orthorhombic In₂B₂N₃As (space group Pmm2) was studied in DFT (PBEsol), where its minimum optical phonon frequency ω_min at the Γ point (imaginary modes negative) equals -186.2 cm^-1.
YRhP (space group P-62m) was studied in DFT (r2SCAN), where its volume equals 17 Å3/atom.
orthorhombic AuAg₅Ti₂ (space group Cmmm) was studied in DFT (r2SCAN), where its volume equals 17 Å3/atom.
Within hybrid DFT (HSE06), tetragonal BiCaPb₂Br₂Cl (space group P4/mmm) (remark: without LO-TO splitting) is found to have a highest optical phonon frequency at Γ of 191 cm^-1.
rhombohedral PtNi (space group R3̄m) (keeping the RuPt lattice) was studied in DFT (PBEsol), where its average DOS within approximately ±0.2 eV of the Fermi level equals 1.631 states/eV per atom, its avg. Fermi velocity v_F equals 2.869 10⁵ m/s, its spin polarization P close to the Fermi level equals -68.56 % and its largest on-site spin moment equals 0.848 μ_B. As measured, unstrained Ni0.5Pt0.5 (alloy, Fm-3m) has an ordered moment of 0.28 μB (for Ni, magnetic diffuse neutron scattering).
Within hybrid DFT (HSE06), monoclinic SnSr₂S₄ (space group P2₁/m) is found to have a minimum optical phonon frequency ω_min at the Γ point (imaginary modes negative) of -71.22 cm^-1.
V2Al3 (space group C2/m) (+2% uniaxial strain along [001]) was studied in DFT (r2SCAN), where its volume equals 14 Å3/atom.
Within hybrid DFT (HSE06), trigonal BiPb₄ (space group P3̄m1) is found to have a computed E_g of 0.0 eV.
Within DFT (r2SCAN), orthorhombic Pb₄GeSn₃ (space group Amm2) is found to have a longest Pb–neighbour distance in the first coordination sphere of 3.000 Å.
tetragonal PtNaPS₄ (space group I4/mcm) was studied in hybrid DFT (HSE06), where its C33 equals 160.9 GPa, its C44 equals 8.99 GPa, its highest phonon frequency at q = 0 for the cell used in the calculation equals 603.7 cm^-1, its Voigt-Reuss-Hill Poisson ratio ν_VRH equals 0.264, its longitudinal sound velocity v_l (polycrystalline) equals 3.225 km s⁻¹ and its transverse acoustic velocity v_T in polycrystalline form equals 1.826 km s⁻¹.
Nb5Pt (space group C2/m) was studied in DFT (r2SCAN), where its density equals 10.43 g/cc, its average nearest-neighbor distance equals 2.813 Å, its unit-cell edge length a equals 10.20 Å, its length of lattice vector b equals 3.382 Å, its c-axis length equals 6.413 Å and its β (conventional cell) equals 108.4 °.
Within HSE03+SOC, orthorhombic Ti₄C₃N (space group Cmmm) is found to have a computed E_g of 0.0 eV.
rhombohedral MoNb₃S₈ (space group R3m) was studied in DFT (r2SCAN), where its average DOS within approximately ±0.4 eV of the Fermi level equals 0.593 states/eV per atom.
TiSnSe4 (space group C2/m) (-1.2% biaxial strain in the (100) plane) was studied in PBEsol+DMFT, where its long-time d-shell moment in the paramagnet (maximum over sites) equals 0.039 μ_B, its max. d-shell μ_inst equals 1.454 μ_B and its quasiparticle mass enhancement 1/Z equals 1.024.
Within SCAN, rhombohedral NiZn (space group R3̄m) is found to have a computed E_g of 0.0 eV.
Within SCAN, B4P3Sb (space group P3m1) is found to have a computed E_g of 0.2 eV.